| crystal | symmetry | system | theory | result | measured |
|---|---|---|---|---|---|
| trigonal In4B2N5As | P3m1 | - | HSE06 | DOS near E_F (about ±0.4 eV) 0.107 states/eV per atom | - |
| triclinic C14H14Cl2N2OZn | P-1 | at 2 GPa | r²SCAN | computed direct band gap 1.957 eV | - |
| CeSi2 | I41/amd | - | HSE06 | computed band gap E_g 0.00 eV | band gap 0 eV (a metal, no gap) |
| monoclinic Bi2Ge2O7 | C2/m | - | WC | volume per atom 14.9 Å^3/atom | - |